Computed values

crystal, space group, system, method, remark, result, observed
YSc2Al2N5, R3m, -, DFT (PBEsol), -, calculated bandgap 0.2 eV, -
Nb6BiSb, Pm-3, -, PET-MAD-S 1.6 (machine-learned potential), -, E_f -0.2 eV per atom, -
Eu2Os2PtGa10, P4/mbm, -, PBE+U, -, atomic volume 18 Å³ per atom, -
Ti2CrN3, C2/m, -, r2SCAN meta-GGA, doubtful: it includes the strain energy of another functional's geometry, E_f -1.5 eV per atom, -
zinc blende CdS, F-43m, -, DFT (PBEsol), -, atomic volume 25 Å³ per atom, volume = 24.81 Å³/atom (diffraction)
AlB6N4As3, Cm, -, AM05, -, atomic volume 9 Å³ per atom, -
ScAlO3, R3c, -, DFT (PBE), -, single-crystal elastic constant C13 89.53 GPa; single-crystal elastic constant C33 245.6 GPa; single-crystal elastic constant C44 96.08 GPa; Poisson's ratio (Voigt–Reuss–Hill average) 0.267; longitudinal wave velocity of the polycrystalline aggregate 8.834 km/s; transverse elastic wave velocity in the polycrystal 4.982 km/s, "ScAlO3 (perovskite, Pnma): longitudinal speed of sound = 10.08 km/s (isotropic aggregate value), transverse speed of sound = 5.72 km/s (isotropic aggregate value)"
α-cristobalite SiO2, P4_12_12, -, DFT (PBE), -, atomic volume 14 Å³ per atom, "volume = 14.40 Å³/atom (338 K, diffraction)"
Ga3O4, Fd-3m, -, DFT (PBEsol), -, atomic volume 11 Å³ per atom, -
h-MgO, P6_3/mmc, initially P63/mmc, DFT-LDA, -, lowest optical-branch frequency at the BZ center (negative for an imaginary mode) 297.1 cm⁻¹; direction-averaged optical dielectric constant 2.945; static refractive index n(0) averaged over directions 1.716; double refraction (ne − no) 0.000, "MgO (Fm-3m): refractive index = 1.7 (infrared material); MgO (phase not stated): electronic permittivity = 2.95 (square of refractive index, labelled sodium D line)"
KInS2, R-3m, lattice parameters set to KLuS2 values, PBE0@PBE, -, calculated Eg (direct) 3.441 eV, -
CaMnBi2, P4/nmm, (100) in-plane biaxial strain of +3.6%, DFT (PBEsol), doubtful, E(ε) − E(0) 11.46 meV atom⁻¹, -
HfSi2C3, P6_3mc, lattice parameters set to TiSi2C3 values, DFT (PBE), doubtful, direction-averaged optical dielectric constant 11.34; static refractive index n(0) averaged over directions 3.368, -
YLi3, Fm-3m, -, SevenNet-0 (machine-learned potential), -, lowest optical-branch frequency at the BZ center (negative for an imaginary mode) 158.3 cm⁻¹, -
Pd, -, -, WC, -, DOS within ~0.2 eV of EF 2.152 states/eV per atom; Fermi velocity averaged over the Fermi surface 2.923 10⁵ m/s, -
ordered Al0.25In0.75P, P-43m, -, RPBE, doubtful: it includes the strain energy of another functional's geometry, E_f -0.3 eV per atom, -
4H-SiC, P63mc, "-3.6% biaxial strain in the (0001) plane, other dimensions held", DFT-LDA, -, harmonic mean of the directional hole effective masses 0.792 mₑ; E(ε) − E(0) 56.58 meV atom⁻¹; average in-plane stress (tensile positive) -26.64 GPa, "unstrained SiC (4H, P63mc): hole mass = 1 m_e (300 K)"
MoSeTe, R3m, -, PBE+D3(BJ), -, single-crystal elastic constant C13 21.12 GPa; single-crystal elastic constant C33 61.43 GPa; single-crystal elastic constant C44 23.90 GPa; Poisson's ratio (Voigt–Reuss–Hill average) 0.217, -
Ga3As2Sb, I-4m2, -, PET-OMAD-S (machine-learned potential), -, atomic volume 25 Å³ per atom, -
ordered W0.5Mo0.5O3, P4mm, P = 1.5 GPa, DFT (PBE), doubtful, lowest optical-branch frequency at the BZ center (negative for an imaginary mode) -329.1 cm⁻¹, -
ordered Ta0.5Nb0.5C, R-3m, +2% axial strain in the [11-20] direction, DFT (PBEsol), -, DOS within ~0.2 eV of EF 0.344 states/eV per atom; Fermi velocity averaged over the Fermi surface 7.439 10⁵ m/s; E(ε) − E(0) 6.757 meV atom⁻¹; σ_uniaxial (tensile > 0) 9.850 GPa, -
ordered Mg0.5Cd0.5S, P3m1, -, DFT (PBEsol), -, Hill shear modulus 16.37 GPa; Young's modulus (Voigt–Reuss–Hill average) 44.96 GPa; single-crystal elastic constant C11 84.38 GPa; single-crystal elastic constant C12 51.95 GPa; single-crystal elastic constant C13 44.33 GPa, -
BaSrO2, R-3m, -2.4% biaxial strain in the (11-20) plane, BLYP, -, calculated bandgap 2.5 eV, -
PtIr2Al6, Pmmm, (001) in-plane biaxial strain of +0.5%, DFT (PBEsol), -, unit-cell edge length a 2.819 Å; unit-cell parameter b 4.287 Å; c 12.79 Å; calculated density 7.964 g/cc; nearest-neighbor distance averaged over all atoms 2.551 Å; minimum first-shell distance around Pt 2.565 Å, -
NaRhO2, R-3m, -, RPBE, -, calculated bandgap 0.0 eV, -
ordered AlAs0.75Sb0.25, Pmm2, -, LAK, -, E_f -0.5 eV per atom, -
Li2PdAl, F-43m, -, DFT (PBEsol), -, E_f -0.5 eV per atom, -
Sr, Im-3m, -, r2SCAN meta-GGA, -, K0 10 GPa, Sr (Fm-3m): bulk modulus = 11.8 GPa
GeO2, R32, -, DFT (PBE), doubtful, double refraction (ne − no) 0.044, "GeO2 (hexagonal, P3121): size of the birefringence = 0.04"
ordered Cd0.75Zn0.25S0.25Se0.75, Cm, -, DFT (PBEsol), -, minimum first-shell distance around Zn 2.424 Å; d_max from Zn to its first coordination shell 2.473 Å, -
Cd3Al, P4/mmm, on the lattice of Ga3Al, PET-OMAD-S (machine-learned potential), without LO-TO splitting, highest Γ-point phonon frequency 270 cm⁻¹, -
W4Se7Te, Pm, -1.6% biaxial strain in the (001) plane, r2SCAN+D3(BJ), -, unit-cell edge length a 5.666 Å; unit-cell parameter b 3.274 Å; c 13.36 Å; calculated density 9.483 g/cc; nearest-neighbor distance averaged over all atoms 2.536 Å; minimum first-shell distance around Te 2.697 Å, -